DFT results

At the r2SCANh level, C12H10Cl2HgN2O4 (P-1) shows a calculated band gap of 3.47 eV.
According to HISS, YTiPt6 (P4/mmm) has a calculated band gap of 0.00 eV.
According to HSE12s, TiFe6Ge4Si2 (P6/mmm) has a calculated band gap of 0.00 eV.
At the GW (G₀W₀@r2SCAN) level, orthorhombic perovskite PbZrO₃ (Pbam, No. 55) (ε_biax = +3% in the (001) plane, all other strains zero) shows a calculated band gap of 3.48 eV.
At the r2SCAN level, orthorhombic LiTcO₄ (Cmcm, No. 63) shows a calculated band gap of 3.45 eV.
According to LDA, trigonal ordered Hg₀.₅Cd₀.₅Se₀.₂₅Te₀.₇₅ (P3m1, No. 156) has a calculated band gap of 0.00 eV.
According to HSEsol, SnPtO4 (Cmmm) (-0.75% biaxial strain in the (100) plane) has a calculated band gap of 1.60 eV.
At the PBEsol level, monoclinic CoRuCu₁₀ (Cm, No. 8) (Imm2-type ordering) shows a calculated band gap of 0.00 eV.
According to r2SCAN, tetragonal SrY₂Cl₈ (P4/mmm, No. 123) has a calculated band gap of 3.73 eV.
According to HSE06, triclinic SrVSbO₆ (P1̄, No. 2) (P1̄ chemical order, 33% hetero-pairs) has a calculated band gap of 4.07 eV.
According to rVV10, trigonal Fe₇Ni₂ (P3̄m1, No. 164) (ε_biax = +3.6% in the (0001) plane, all other strains zero) has a calculated band gap of 0.00 eV.
According to r2SCAN+D3(BJ), rhombohedral ordered Cd₀.₂₅Hg₀.₇₅Te (R3m, No. 160) has a calculated band gap of 0.00 eV.
According to PBEsol, YO2 (C2/m) has a calculated band gap of 3.77 eV.
According to r2SCAN+SOC, Nb3Pd4Si4 (Immm) has a calculated band gap of 0.00 eV.
At the r2SCANh level, Ruddlesden-Popper Sr2TiO4 (I4/mmm) (+1.5% biaxial strain in the (001) plane) shows a calculated band gap of 3.14 eV. Experiment gives unstrained Sr2TiO4 (I4/mmm) a band gap of 3.25 eV (powder, photoelectrochemical photocurrent spectrum).
According to HSE06, B2 VRu (Pm-3m) (at 8 GPa) has a calculated band gap of 0.00 eV. In the lab, VRu (CsCl type, Pm-3m) at ambient pressure shows a band gap of 0 eV (a metal, no gap).